[r2SCAN] AgNi2In in P4/mmm, tetragonal: volume = 14 A^3/atom
[PBEsol] CoPtNi2Cu2 in P3m1, trigonal, 2/2 superlattice: volume = 12 A^3/atom
[SevenNet-l3i5 (machine-learned potential)] NiAs-type chromium monotelluride in P63/mmc, hexagonal: volume = 23 A^3/atom [observed: volume 21.31 Å³/atom (diffraction)]
[LDA] paraelectric hexagonal yttrium manganite: volume = 12 A^3/atom [observed: YMnO3 (P63cm): volume 12.37 Å³/atom (180 K, diffraction)]
[PBEsol] ordered TiSe0.5S0.5 in Pmc21, orthorhombic, 1/1 superlattice: volume = 16 A^3/atom
[Stillinger-Weber (force field)] ordered Cd0.5Zn0.25Hg0.25S0.5Se0.5 in Pm, monoclinic, 1/1 superlattice: volume = 25 A^3/atom
[PBE] TiWO4 in P-421m, tetragonal, 2/2 superlattice: volume = 11 A^3/atom
[PET-MAD-S 1.6 (machine-learned potential)] K2PtSe2 in Immm, orthorhombic: volume = 27 A^3/atom